Computed values

* 2H-MoTe2 (space group P63/mmc), sheet, 2 layers: vdW-DF-cx conduction band minimum below the vacuum level 4.01 eV; vs experiment: MoTe2 (P63/mmc): electron affinity 4.14 eV (film, 5.6 nm, UPS valence edge combined with the Tauc gap)
* Sb2Se2Te (space group R-3m, rhombohedral), ultrathin sheet, 1 layer: SevenNet-l3i5+D3(BJ) (machine-learned potential) energy of cleavage 0.43 J m⁻²
* PtSb2 (space group P-3m1, trigonal), (11-20) slab, 5.9 Å film: PBE density of states N(E) averaged over approximately E_F ± 0.2 eV 0.547 states/eV per atom
* Hf2ZrTiS8 (space group C2/m, monoclinic): MACE-MPA-0+D3(BJ) (machine-learned potential) lowest zone-center optical phonon frequency (negative if imaginary) 39.21 cm-1
* NbTaV2O8 (space group Pm, monoclinic): PBEsol magnetic moment 0.33 μ_B/atom
* Ba3SrS6 (space group Imm2, orthorhombic): WC (remark: doubtful: it includes the strain energy of another functional's geometry) enthalpy of formation -1.70 eV per atom
* HfNi2Si2 (space group I4/mmm, tetragonal), (100) slab, 3.7 Å film: PBEsol electron work function 4.49 eV
* In2GaAs3 (space group Imm2, orthorhombic), (100) slab, 8.4 Å film: PBEsol average nearest-neighbour interatomic distance 2.514 Å, slab thickness between the outermost nuclei 6.902 Å, min. internuclear distance 2.443 Å
* BeBr2 (space group C2/c), B substituting for Be, 1 in 10: PBE+D3(BJ) unit cell dimension a 7.763 Å, b 10.33 Å, length of lattice vector c 5.545 Å, mean dopant-site bond length (CN = 4) 2.233 Å, volume change per atom 0.983 %
* Ni (space group Fm-3m, cubic), (111) slab, 10.0 Å film: AM05 electron work function 4.89 eV; vs experiment: work function 5.35 eV (fcc, single crystal, (111) face, photoemission)
* cuprite (Cu2O), (111) slab, 7.3 Å film: PBE+D3 E_vac − E_VBM 4.83 eV; vs experiment: ionisation energy 5.62 eV (cuprite, simple cubic, (111) face, 300 K, photoemission with 6 eV laser light)
* Bi4Te2Se (space group R-3m, rhombohedral): SevenNet-0 (machine-learned potential) shear modulus (VRH average) 7.74 GPa, isotropic Young's modulus in the Voigt–Reuss–Hill (VRH) scheme 21.02 GPa, elastic stiffness constant C11 45.46 GPa, elastic stiffness constant C12 19.35 GPa, elastic stiffness constant C13 18.78 GPa, elastic stiffness constant C33 26.44 GPa
* KMnS2 (space group C2/c, monoclinic), (001) slab, 9.7 Å film: revPBE (remark: doubtful: it includes the strain energy of another functional's geometry) E_surf 0.44 J m⁻²
* TiTaAl6 (space group P4/mmm, tetragonal), point defect v_Ti^{×}, 32-atom cell: PBEsol density of states N(E) averaged over approximately E_F ± 0.4 eV 0.318 states/eV per atom
* AsP (space group R3m, rhombohedral): PBEsol V/N 18.3 Å³/atom
* IrSe2 (space group Pa-3): LDA density of states N(E) averaged over approximately E_F ± 0.4 eV 0.697 states/eV per atom
* NaLiNb2O6 (space group R3): HSE06@PBE theoretical electronic band gap 5.13 eV
* TaNb5N6 (space group R32, rhombohedral): SCAN density of states N(E) averaged over approximately E_F ± 0.4 eV 0.092 states/eV per atom
* WReO6 (space group P4/mmm, tetragonal), point defect v_O^{×} (next to 2 W), 32-atom cell: PBE average outward displacement of the defect's nearest neighbors 0.090 Å, largest displacement magnitude among host-lattice atoms 0.148 Å
* ferroelectric orthorhombic HfO2, (100) slab, 5.2 Å film: PBEsol E_surf 1.47 J m⁻²
* HfSnSeS3, ultrathin sheet: PET-OMat-S (machine-learned potential) average in-plane Young's modulus of the sheet 57.50 N/m
* L12 FeNi3 (space group Pm-3m, cubic): PBEsol enthalpy of formation -0.08 eV per atom
* Mn2ZrSnO6 (space group R3, rhombohedral): PBE (remark: not the ground state; doubtful) hole conductivity effective mass (directional harmonic mean) 5.573 m₀
* VSb2 (space group I4/mcm, tetragonal), (101) slab, 8.4 Å film: PBEsol theoretical electronic band gap 0.00 eV